DFT results

Formula; Symmetry; Case; Theory; Remark; Result; experiment
In₈Te₃Se₄S; P3m1, no. 156; neutral vacant Te site (site 3 of 3), 48-atom simulation cell, with respect to the elemental phases; r2SCAN+rVV10+SOC; doubtful: it includes the strain energy of another functional's geometry; formation energy 1.8 eV; -
Sn₃Ge₈Si; P3m1, no. 156; Al substitutional on Si, 1 in every 4 substituted; HSE06; -; calculated HOMO-LUMO gap 0.000 eV; -
In₇NP₆; Cm, no. 8; Si substitutional on In (site 3 of 7), 1 in every 21 substituted; r2SCAN; -; "lattice parameter a 7.062 Å; length of lattice vector b 4.077 Å; cell length c 23.46 Å; avg. dopant–NN distance (4 neighbors) 2.291 Å; ΔV_atom/V_atom -1.043 %"; -
Ir₂MnTe₆ (iridium manganese telluride); C2/m, no. 12; (010)-oriented surface, film 4.0 angstroms in thickness; HSEsol; doubtful: this k-mesh is coarse for a metal; work function 4.9 eV; -
InSbSe₃; P3m1, no. 156; two-dimensional (2D) nanosheet, 2-layer; N12-SX; -; calculated lowest direct bandgap 1.255 eV; bulk InSbSe3 (Pnma): band gap 0.92 eV (optical measurement)
SrNiSiN; P4/nmm; -; HSE06; -; electronic DOS in a window of about ±0.2 eV centered on the Fermi energy 0.266 states/eV per atom; -
La-Y-Zn-Ga compound LaYZn₄Ga₄; Cmmm, no. 65; -; PET-OMat-S (machine-learned potential); -; E_f -0.5 eV atom⁻¹; -
rutile SnO2; P42/mnm; Na substituting for Sn, 25% Na; HSE06; doubtful; calculated largest gap near E_F 1.080 eV; undoped SnO2 (tetragonal, P42/mnm): band gap 3.54 eV (300 K)
Mg-Cu-Zn compound MgCu₂Zn₄; I4/mmm, no. 139; (101)-oriented surface, film 7.7 angstroms in thickness; PBEsol+D3(BJ); -; electronic DOS in a window of about ±0.2 eV centered on the Fermi energy 0.369 states/eV per atom; -
YAuCuSi₂ (yttrium gold copper silicide); -; (100)-oriented film, thickness ≈ 10 Å, Cd substituted for the outermost Au; HSE06; -; electronic DOS in a window of about ±0.2 eV centered on the Fermi energy 0.378 states/eV per atom; -
La3Pd2NiSn3; P31m; -; PBEsol; -; electronic DOS in a window of about ±0.4 eV centered on the Fermi energy 0.409 states/eV per atom; -
Nb-Mo-W-Sn compound Nb₁₀MoWSn₄; I4̄2m, no. 121; -; r2SCAN; -; "electronic DOS in a window of about ±0.4 eV centered on the Fermi energy 0.932 states/eV per atom; mixing enthalpy with respect to P4̄m2 Nb₅MoSn₂ and P4̄m2 Nb₅WSn₂ -0.158 meV per atom"; -
HfVS2Se2; -; In substituting for V in a sheet, 1 in 6; PBEsol+DMFT; -; "largest screened d-shell local moment in the paramagnetic phase 1.306 μ_B; highest instantaneous on-site magnetic moment of the d electrons 2.094 μ_B"; -
Mn-Fe-Ni compound MnFe₂Ni₂; P4/mmm, no. 123; (110)-oriented surface, film 5.2 angstroms in thickness; r2SCAN; -; "average nearest-neighbor distance ⟨d_NN⟩ 2.443 Å; slab thickness between the outermost nuclei 4.226 Å; separation of the closest pair of atoms 2.354 Å"; -
Rb₃CsOBr₂; Immm, no. 71; -; MACE-MPA-0 (machine-learned potential); -; E_f -1.5 eV atom⁻¹; -
Mg-In compound MgIn₇; Fm3̄m, no. 225; Ca substitutional on Mg, 1 in every 4 substituted; AM05; doubtful: it includes the strain energy of another functional's geometry; ΔE_sub -1.1 eV; -